DFT results

Task: estimate the HSE06 result for Cl2 Eu7 F12 (P6̄).
Answer: calculated least direct gap 2.99 eV

Q: What does r²SCAN+rVV10 give for C₁₃H₁₈N₂O (P2₁)?
A: The calculated least direct gap is 3.40 eV.

Q: What does HSE06 give for NaCuZrTeSe2 (Cmcm)?
A: The calculated least direct gap is 0.33 eV, the calculated band gap with spin-orbit coupling is 0.26 eV and the calculated least direct gap with spin-orbit coupling is 0.26 eV.

Task: estimate the HSE06 result for Ba2CaTe3 (Fddd).
Answer: calculated least direct gap 2.21 eV, calculated band gap with spin-orbit coupling 1.92 eV and calculated least direct gap with spin-orbit coupling 1.92 eV

Q: What does HSE06 give for B1 Ba1 S3 (P1)?
A: The calculated least direct gap is 2.53 eV and the calculated band gap with spin-orbit coupling is 2.49 eV.

Task: estimate the HSE06 result for TlNpNbO6 (P-31c).
Answer: calculated least direct gap 2.88 eV

Task: estimate the HSE06 result for AgCd2GaS4 (Pmn21).
Answer: calculated least direct gap 2.22 eV and calculated band gap with spin-orbit coupling 2.21 eV
As measured, AgCd2GaS4 (Pmn21) has a band gap of 2.28 eV (single crystal, 297 K, optical absorption edge) and a band gap of 2.15 eV (300 K).

Task: estimate the HSE06 result for C-type indium metaphosphate.
Answer: calculated least direct gap 6.65 eV and calculated band gap with spin-orbit coupling 6.65 eV
Experimentally, InP3O9 (phase not stated) has a band gap of 5.6 eV.

Task: estimate the HSE06 result for La₃TaO₇ (lanthanum tantalum oxide) (Cmmm).
Answer: calculated least direct gap 5.30 eV, calculated band gap with spin-orbit coupling 5.01 eV and calculated least direct gap with spin-orbit coupling 5.23 eV
In experiments on La3TaO7 (orthorhombic weberite, Cmcm), the band gap is 4.6 eV.

Q: What does HSE06 give for Ac₄PdO₇ (actinium palladium oxide) (C2/m)?
A: The calculated least direct gap is 2.24 eV, the calculated band gap with spin-orbit coupling is 1.90 eV and the calculated least direct gap with spin-orbit coupling is 2.18 eV.

Task: estimate the HSE06 result for barium metasilicate (BaSiO₃) (P2₁/c).
Answer: calculated least direct gap 6.49 eV and calculated band gap with spin-orbit coupling 6.48 eV

Q: What does HSE06 give for C₁₃H₁₅NO₂ (P1̄)?
A: The calculated least direct gap is 4.06 eV and the calculated band gap with spin-orbit coupling is 4.04 eV.

Q: What does HSE06 give for CaSnTeO6 (P-31c)?
A: The calculated least direct gap is 4.75 eV, the calculated band gap with spin-orbit coupling is 4.62 eV and the calculated least direct gap with spin-orbit coupling is 4.75 eV.

Q: What does HSE06 give for Cl2 Cs2 F4 Rh1 (I4/mmm)?
A: The calculated least direct gap is 2.02 eV.

Q: What does HSE06 give for Mo1 O6 Si2 (C2/c)?
A: The calculated least direct gap is 1.84 eV.

Q: What does HSE06 give for PdRe₂O₈ (palladium rhenium oxide) (P3̄)?
A: The calculated least direct gap is 3.67 eV.

Task: estimate the HSE06 result for Ba1 Co1 Cu1 O5 Y1 (P4/nmm).
Answer: calculated least direct gap 2.77 eV

Task: estimate the HSE06 result for tetragonal potassium hexachlororhenate(IV) (P4/mnc).
Answer: calculated least direct gap 2.99 eV

Task: estimate the HSE06 result for Cs2NaTiOF5 (I4mm).
Answer: calculated least direct gap 5.94 eV and calculated band gap with spin-orbit coupling 5.92 eV

Task: estimate the HSE06 result for C₆HOF₅ (P2₁/c).
Answer: calculated least direct gap 4.56 eV and calculated band gap with spin-orbit coupling 4.46 eV

Q: What does HSE06 give for InGaSe₃ (indium gallium selenide) (P2₁/m)?
A: The calculated least direct gap is 1.95 eV and the calculated band gap with spin-orbit coupling is 1.87 eV.

Q: What does HSE06 give for tin niobate (SnNb₂O₆) (R3)?
A: The calculated least direct gap is 3.27 eV, the calculated band gap with spin-orbit coupling is 3.22 eV and the calculated least direct gap with spin-orbit coupling is 3.25 eV.
Experimentally, SnNb2O6 (C2/c) has an optical gap of 2.33 eV (roughly, with about 2.45 eV in most powders from a flux, at an unstated temperature, by diffuse reflectance).

Q: What does HSE06 give for LiEuNiF₆ (lithium europium nickel fluoride) (P3̄1c)?
A: The calculated least direct gap is 3.39 eV.

Q: What does HSE06 give for tavorite-type basic iron sulfate?
A: The calculated least direct gap is 3.86 eV.

Q: What does HSE06 give for C₁₂H₁₈IN (P2₁)?
A: The calculated least direct gap is 4.48 eV, the calculated band gap with spin-orbit coupling is 4.21 eV and the calculated least direct gap with spin-orbit coupling is 4.22 eV.

Task: estimate the r²SCAN+rVV10 result for Ba3AsN (Pnma).
Answer: calculated least direct gap 0.52 eV

Task: estimate the HSE06 result for C4H2ClN3O2 (Pna21).
Answer: calculated least direct gap 4.03 eV and calculated band gap with spin-orbit coupling 3.97 eV

Q: What does r2SCAN give for Ba₂Pb₃O₈ (barium lead oxide) (C2/m)?
A: The calculated least direct gap is 1.93 eV and the calculated band gap with spin-orbit coupling is 1.58 eV.

Q: What does HSE06 give for Ca₂MnSe₃ (calcium manganese selenide) (Cmcm)?
A: The calculated least direct gap is 2.74 eV.

Task: estimate the HSE06 result for C₉H₁₀BF₃N₃P (P2₁).
Answer: calculated least direct gap 4.19 eV and calculated band gap with spin-orbit coupling 4.14 eV

Q: What does r²SCAN+rVV10 give for H1 I3 Rb1 (C2/m)?
A: The calculated least direct gap is 1.94 eV and the calculated band gap with spin-orbit coupling is 1.74 eV.

Q: What does HSE06 give for Fr2 Ge1 P2 (Ibam)?
A: The calculated least direct gap is 2.19 eV, the calculated band gap with spin-orbit coupling is 1.75 eV and the calculated least direct gap with spin-orbit coupling is 2.18 eV.